DFT results

crystal	space group	system	functional	result	lab value
LiNbO3-type magnesium metasilicate	-	-1.2% biaxial strain in the (0001) plane	DFT (PBE)	frequency of the lowest Γ-point optical mode (negative values denote imaginary frequencies) 280.9 cm-1; mean high-frequency relative permittivity 3.331; isotropically averaged refractive index n(λ → ∞) 1.825; refractive index difference ne − no 0.019	unstrained MgSiO3 (Pbca): electronic permittivity = 2.66 (along c, 60 K, polarised infrared reflectance); unstrained MgSiO3 (clinoenstatite): refractive index = 1.66 (at 589 nm, single value); unstrained MgSiO3 (enstatite, Pbca): size of the birefringence = 0.009 (single crystal, at 589 nm, natural mineral, gamma minus alpha)
hexagonal lanthanum oxide	P-3m1	-	DFT (PBE)	frequency of the lowest Γ-point optical mode (negative values denote imaginary frequencies) 97.68 cm-1; mean high-frequency relative permittivity 4.754	electronic permittivity = 4 (refractive index squared)
trigonal AgInPCl	P3m1	+3% biaxial strain in the (10-10) plane	revPBE	frequency of the lowest Γ-point optical mode (negative values denote imaginary frequencies) 25.73 cm-1	-
trigonal YScGaN3	P3m1	-3% biaxial strain in the (0001) plane	DFT (PBE)	frequency of the lowest Γ-point optical mode (negative values denote imaginary frequencies) 97.60 cm-1; mean high-frequency relative permittivity 9.824	-
tetragonal yttrium oxychloride	P4/nmm	+3% biaxial strain in the (001) plane, other dimensions held	DFT (PBEsol)	frequency of the lowest Γ-point optical mode (negative values denote imaginary frequencies) 60.10 cm-1; mean high-frequency relative permittivity 4.341; isotropically averaged refractive index n(λ → ∞) 2.084; refractive index difference ne − no -0.072	-
rhombohedral InSbSe2Te	R3m	-	DFT-LDA	frequency of the lowest Γ-point optical mode (negative values denote imaginary frequencies) 51.62 cm-1	-
orthorhombic GaBAsSb	Immm	-	PET-OMAD-S (machine-learned potential)	frequency of the lowest Γ-point optical mode (negative values denote imaginary frequencies) -289.9 cm-1	-
rhombohedral ordered Al0.5Sc0.25In0.25N	R3m	-	PET-OMAD-S (machine-learned potential)	frequency of the lowest Γ-point optical mode (negative values denote imaginary frequencies) 117.7 cm-1	-
K4SbNbO6	P3	-	MACE-MPA-0 (machine-learned potential)	frequency of the lowest Γ-point optical mode (negative values denote imaginary frequencies) 55.30 cm-1	-
cubic GaRu3C	Pm-3m	on the lattice of ZrRu3C	DFT (PBE)	frequency of the lowest Γ-point optical mode (negative values denote imaginary frequencies) -71.81 cm-1	-
trigonal TiMoC	P31m	-	PET-MAD-S 1.6 (machine-learned potential)	frequency of the lowest Γ-point optical mode (negative values denote imaginary frequencies) 128.2 cm-1	-
rhombohedral Ag3Cu3Al2	R-3m	-	EAM (force field)	frequency of the lowest Γ-point optical mode (negative values denote imaginary frequencies) 53.99 cm-1	-
rock salt titanium nitride	-	-3% biaxial strain in the (001) plane	revPBE	frequency of the lowest Γ-point optical mode (negative values denote imaginary frequencies) 449.1 cm-1	-
hexagonal NaNbS2	P6_3/mmc	-2.25% biaxial strain in the (0001) plane, other dimensions held	PET-MAD-S 1.6 (machine-learned potential)	frequency of the lowest Γ-point optical mode (negative values denote imaginary frequencies) 60.57 cm-1	-
HAlO2	Cmc21	-0.8% biaxial strain in the (010) plane	PBE+D3(BJ)	frequency of the lowest Γ-point optical mode (negative values denote imaginary frequencies) 229.1 cm-1; mean high-frequency relative permittivity 2.899; isotropically averaged refractive index n(λ → ∞) 1.702	unstrained HAlO2 (Cmc21): refractive index = 1.661 (at 589 nm, greatest principal value, optical mineralogy)
Fe3Pt2Ni3	P4mm	-	EAM (force field)	frequency of the lowest Γ-point optical mode (negative values denote imaginary frequencies) 92.10 cm-1	-